Calculated properties

CsSmSiS4 (P2_12_12_1)
functional: r²SCAN
V/N: 27.8 Å^3/atom
experiment: volume 27.34 Å³/atom (diffraction)

Ca2TaMoO6 (P21/m), (12-1) surface
functional: r²SCAN
surface energy: 1.46 J/m2

MgGa2GeN4 (Pmn2_1)
functional: HSE06
calculated direct gap Eg^dir: 3.63 eV
calculated Eg^SOC: 3.63 eV

SrAlSiN3 (Pmc2_1)
functional: r²SCAN
electronic part of the relative permittivity at the r²SCAN level: 4.59

(010)-oriented Cd4Se3S surface (Pmn2_1)
functional: r²SCAN+rVV10
IP: 5.98 eV

Li3GdI3Br3 (Cm)
functional: HSE06
calculated bandgap energy: 3.85 eV

Co3Si (P63/mmc)
functional: r²SCAN
bulk modulus B: 217 GPa

intermetallic NbRh (Pmma)
functional: r²SCAN
heat of formation: -0.43 eV per atom

(110)-oriented Na3LiTeO5 surface (P-1), atoms: as cut
functional: r²SCAN+rVV10
ionization energy (IE) calculated with a semilocal XC functional: 5.55 eV
semi-local DFT electron affinity (EA): 2.39 eV

Hg2BeTe3 (Cmc21), interstitial Cu
functional: r²SCAN+rVV10
remark: may include the filling of a band
Cu binding energy (one added atom): -1.65 eV

lithium calcium ruthenium oxide LiCa3RuO6 (R-3c)
functional: r²SCAN
D_calc: 4.11 g/cc
energy relative to competing phases: -31 meV atom⁻¹
cohesive energy: 5.35 eV per atom

samarium platinum sulfide SmPt3S4 (Pm-3n)
functional: r²SCAN
V/N: 18.6 Å^3/atom

Cu2GeTeS2 (Imm2)
functional: DD-r²SCANH with spin-orbit coupling
calculated bandgap energy: 0.88 eV

magnesium tin oxide MgSnO3 (R3c)
functional: HSE06
calculated direct gap Eg^dir: 4.26 eV

scandium cobalt phosphide Sc2Co12P7 (P-6)
functional: r²SCAN+rVV10
highest magnetic moment on any atom: 1.17 μB
spontaneous magnetization: 0.30 T
magnitude of the spin polarisation P at the Fermi energy: 21 %
E(lowest non-FM order) − E(FM): 18 meV per magnetic atom

yttrium tantalum vanadium oxide Y8TaV7O32 (I-4)
functional: B3LYP
calculated bandgap energy: 4.71 eV

titanium niobium nitride TiNbN2 (Pmmn), neutral nitrogen monovacancy, N-rich
functional: r²SCAN
defect formation enthalpy ΔHf: 2.93 eV

(100)-oriented intermetallic Ti5Os surface (Cmmm)
functional: r²SCAN
electron work function: 4.47 eV

intermetallic MgZrAl2 (P4/mmm)
functional: r²SCAN
heat of formation: -0.40 eV per atom

(211)-oriented intermetallic ScHfRu2 surface (Fm-3m)
functional: r²SCAN+rVV10
electron work function: 3.71 eV

lanthanum indium selenide La5InSe4 (I4/m)
functional: r²SCAN+rVV10
heat of formation: -1.93 eV per atom

magnesium iridium silicide Mg2Ir3Si (R-3m), (0001)-oriented surface
functional: r²SCAN
electron work function: 3.80 eV

scandium tantalum oxide ScTaO4 (I4_1md), neutral oxygen monovacancy
functional: r²SCAN
total magnetic moment change ΔM upon vacancy formation: 0.00 μB

mullite-type PrMn2O5
functional: HSE06
D_calc: 5.88 g/cc
energy relative to competing phases: -87 meV atom⁻¹
experiment: density 5.9 g/cm³ (X-ray)